{"compound": "aluminium arsenate (AlAsO4)", "space_group": "I-4", "method": "PBEsol", "bulk modulus [GPa]": 22, "experiment": "AlAsO4 (low-quartz type, P3121): bulk modulus 36 GPa (single crystal, single-crystal X-ray diffraction in diamond-anvil cell)"}
{"compound": "Pt2FeVO6", "space_group": "C2/c", "method": "PBE+U", "enthalpy of formation [eV per atom]": -1.37}
{"compound": "AlGaInP3", "space_group": "P3m1", "system": "+2% biaxial strain in the (0001) plane", "method": "PBEsol", "unit-cell parameter a [angstrom]": 4.035, "c [angstrom]": 9.601, "crystallographic density D_x [g/cm3]": 3.735, "mean nearest-neighbor separation [angstrom]": 2.395, "shortest P–X distance (X in the first shell) [angstrom]": 2.349, "longest center-to-vertex distance in the P coordination polyhedron [angstrom]": 2.550}
{"compound": "HfPb3Se9Ti2", "space_group": "Cmmm", "method": "PBE", "remark": "doubtful: it includes the strain energy of another functional's geometry", "enthalpy of formation [eV per atom]": -0.67}
{"compound": "BaO9Sr2Ti3", "space_group": "P-3m1", "system": "+1.5% biaxial strain in the (0001) plane", "method": "PBEsol", "energy difference ΔE with respect to the unstrained lattice [meV/atom]": 5.939, "⟨σ_∥⟩ (tension positive) [GPa]": 5.434}
{"compound": "Y2Sc2AlN5", "space_group": "I4/mmm", "method": "PET-OMAD-S (machine-learned potential)", "softest optical mode frequency at q = 0 (negative if unstable) [cm-1]": -225.7}
{"compound": "GePt4Si3", "space_group": "Cm", "method": "PET-OMat-S (machine-learned potential)", "remark": "without LO-TO splitting", "highest optical phonon frequency at Γ [cm-1]": 395}
{"compound": "CoNiSi4", "space_group": "C2/m", "system": "-1.5% biaxial strain in the (001) plane", "method": "SevenNet-l3i5 (machine-learned potential)", "volume per atom [Å^3/atom]": 12.9}
{"compound": "TiWO5", "space_group": "Pmc21", "system": "+1.5% shear strain between [001] and [010]", "method": "PBEsol", "mean nearest-neighbor separation [angstrom]": 1.790, "shortest W–X distance (X in the first shell) [angstrom]": 1.720, "longest center-to-vertex distance in the W coordination polyhedron [angstrom]": 1.881}
{"compound": "silicon dioxide (SiO2)", "space_group": "P2_13", "method": "PBE", "remark": "without LO-TO splitting", "highest optical phonon frequency at Γ [cm-1]": 1205, "experiment": "SiO2 (P42/mnm): highest zone-centre phonon 966.2 cm⁻¹ (Raman)"}
{"compound": "hafnium titanate (HfTiO4)", "space_group": "Pc", "method": "SevenNet-l3i5 (machine-learned potential)", "remark": "doubtful", "enthalpy of formation [eV per atom]": -3.28, "experiment": "HfTiO4 (orthorhombic alpha-PbO2 type, disordered, Pbcn): formation enthalpy -2034 kJ/mol (powder, 298 K, oxide-melt solution calorimetry with tabulated oxide enthalpies)"}
{"compound": "CdPbSeTe", "space_group": "R3m", "system": "-1% biaxial strain in the (0001) plane", "method": "RPBE", "energy difference ΔE with respect to the unstrained lattice [meV/atom]": 1.150, "⟨σ_∥⟩ (tension positive) [GPa]": -0.618}
{"compound": "CoIrRu2", "space_group": "P3m1", "method": "MACE-MPA-0 (machine-learned potential)", "bulk modulus [GPa]": 310}
{"compound": "O6SnSr2Ti", "space_group": "I4/m", "method": "PBEsol", "softest optical mode frequency at q = 0 (negative if unstable) [cm-1]": -40.89, "average electronic part of the relative permittivity": 4.986, "long-wavelength refractive index n_∞ averaged over polarisation directions": 2.233, "optical birefringence (extraordinary minus ordinary)": 0.019}
{"compound": "AsBaCo2O8P", "space_group": "R3", "method": "revPBE", "volume per atom [Å^3/atom]": 13.3}
{"compound": "β-GaHO2", "space_group": "Pmn2_1", "system": "+2% biaxial strain in the (001) plane, other dimensions held", "method": "r2SCAN", "mean nearest-neighbor separation [angstrom]": 1.403, "shortest Ga–X distance (X in the first shell) [angstrom]": 1.944, "longest center-to-vertex distance in the Ga coordination polyhedron [angstrom]": 2.165}